DFT results

* AuSn in R-3m: PBE+D3 density of electronic states g(E) within roughly 0.2 eV on either side of the Fermi level 0.415 states/eV per atom, Fermi velocity averaged over the Fermi surface 13.39 10⁵ m/s, energy per atom referenced to the P63/mmc structure -19.65 meV atom⁻¹
* Bi₂O₂Se in No. 139, -0.75% uniaxial deformation along [001]: GGA-PBE cell parameter a 3.930 angstrom, c-axis lattice parameter 12.30 angstrom, ρ 9.248 g/cm3, average nearest-neighbour interatomic distance 2.534 angstrom, shortest Bi–neighbor distance in the first coordination shell 2.340 angstrom, longest center-to-vertex distance in the Bi coordination polyhedron 2.340 angstrom; vs experiment: unstrained Bi2O2Se (tetragonal layered, I4/mmm): a = 3.88, c = 12.16 Å
* K2SbNbO6 in Pmm2: GGA-PBE electron effective mass 0.23 m_0
* ZrGeSi₂O₈ in No. 35: AM05 ΔE_f -2.4 eV per atom
* H₂TaNbO₆ in No. 146: MACE-MPA-0 (machine-learned potential) cell volume per atom 9 Å³/atom
* ZrV2SSe5 in P3m1: PBE+D3(BJ) cell volume per atom 20 Å³/atom
* wurtzite ZnO, +0.5% uniaxial deformation along [112̄0]: Tersoff (force field) strain energy per atom 0.106 meV atom⁻¹, uniaxial stress (+ tensile, − compressive) 0.532 GPa
* TaWS₄, two-dimensional crystal, in-plane ε_xx = ε_yy = +3%: GGA-PBEsol (remark: without LO-TO splitting) ω_max(Γ) 393 cm⁻¹
* ZrCo₆Ge₃Si₃ in No. 187, -0.8% uniaxial deformation along [11̄00]: r²SCAN cell parameter a 4.921 angstrom, c-axis lattice parameter 7.563 angstrom, ρ 7.784 g/cm3, average nearest-neighbour interatomic distance 2.373 angstrom, shortest Zr–neighbor distance in the first coordination shell 2.580 angstrom, longest center-to-vertex distance in the Zr coordination polyhedron 3.100 angstrom
* Mg₃Pd₃As₄ in No. 215, at the lattice parameters of Mg₃Cu₃As₄: GGA-PBEsol density of electronic states g(E) within roughly 0.2 eV on either side of the Fermi level 0.493 states/eV per atom
* BaSrCaMgSi2O8 in P3m1, +3% uniaxial strain along [0001]: GGA-PBE (remark: doubtful) harmonic average of the effective mass of holes over crystal directions 2.872 m_0
* Bi₂FeAlO₆ in No. 146: PET-OMat-S (machine-learned potential) (remark: not the ground state) bulk modulus B 116 GPa
* GaAl₃PAs₃ in No. 8, -0.8% uniaxial deformation along [010]: PET-MAD-S 1.6 (machine-learned potential) cell volume per atom 22 Å³/atom
* TaHf₂C₃ in No. 71: WC (remark: doubtful: it includes the strain energy of another functional's geometry) ΔE_f -0.9 eV per atom
* CdHg₂SeTe₂ in No. 156: GGA-PBE (remark: without LO-TO splitting) ω_max(Γ) 156 cm⁻¹
* SrPbZr₂O₆ in No. 25: SevenNet-0 (machine-learned potential) ΔE_f -2.8 eV per atom